First-principles data

K4BeP2 (R-3m, no. 166) by r2SCAN+rVV10 => V/N 31.6 Å3/atom [measured: volume = 32.36 Å³/atom (diffraction)]
perovskite SrCeO3 by DFT-r2SCAN => V/N 15.9 Å3/atom
SrGa2Al6 (P4/mmm, no. 123) by r2SCAN+rVV10 => V/N 18.6 Å3/atom
K2Al2Sb2O7 (P-3m1, no. 164) by r2SCAN+rVV10 => V/N 16.8 Å3/atom [measured: volume = 17.00 Å³/atom (293 K, diffraction)]
Pr2ScRhO6 (P2_1/c, no. 14) by DFT-PBEsol => V/N 12.4 Å3/atom
CaNH (Pnma) by DFT-r2SCAN => V/N 11.4 Å3/atom
BaAu (Cmcm, no. 63) by DFT-r2SCAN => V/N 33.7 Å3/atom [measured: BaAu (Pnma): volume = 32.83 Å³/atom (diffraction)]
YScRh2B4 (Pmn2_1, no. 31) by DFT-PBE => V/N 12.0 Å3/atom
Cu3GaBr2Cl4 (P31m, no. 157) by r2SCAN+D4 => V/N 24.1 Å3/atom
BaCuBr3 (Ama2, no. 40) by r2SCAN+rVV10 => V/N 28.5 Å3/atom
BaMg2Pt2 (I4/mmm, no. 139) by DFT-PBE => V/N 23.2 Å3/atom
KAcS2 (Fd-3m) by r2SCAN+rVV10 => V/N 30.5 Å3/atom
RbHS (R3m, no. 160) by DFT-r2SCAN => V/N 26.6 Å3/atom
CaY3ScSi3 (P-31m) by DFT-PBEsol => V/N 23.1 Å3/atom
CsScSn2O6 (P-31m, no. 162) by r2SCAN+rVV10 => V/N 18.7 Å3/atom
TaO(PO4) (Cc, no. 9) by DFT-HSE06 => V/N 13.0 Å3/atom [measured: TaO(PO4) (P21/c): volume = 14.08 Å³/atom (diffraction)]